According to r²SCAN, O$_{14}$Rb$_{2}$Te$_{2}$U$_{3}$ (P-1) has a volume of 18.1 A^3/atom. Experimentally, it has a volume of 17.52 Å³/atom (diffraction).
At the r2SCAN+rVV10 level, Mg2Cd2Te3Se (Cm) shows a volume of 32.0 A^3/atom.
According to r2SCAN+rVV10, AsIn$_{3}$Te$_{3}$ (Cm) has a volume of 33.6 A^3/atom.
At the r²SCAN level, TbNi2Ge2 (I4/mmm) shows a volume of 15.9 A^3/atom.
At the r²SCAN level, cubic perovskite O$_{3}$RbTa shows a volume of 13.1 A^3/atom. In the lab, O3RbTa (C2/m) shows a volume of 16.53 Å³/atom (diffraction).
At the r²SCAN level, argutite (GeO$_{2}$) shows a volume of 9.3 A^3/atom. Experiment gives it a volume of 9.22 Å³/atom (diffraction).
According to r2SCAN+rVV10, defect chalcopyrite Al$_{2}$Se$_{4}$Zn has a volume of 23.8 A^3/atom. In the lab, it shows a volume of 23.58 Å³/atom (diffraction).
At the r2SCAN+rVV10 level, OsZn16Sn15Sb16P16 (P1) shows a volume of 26.1 A^3/atom.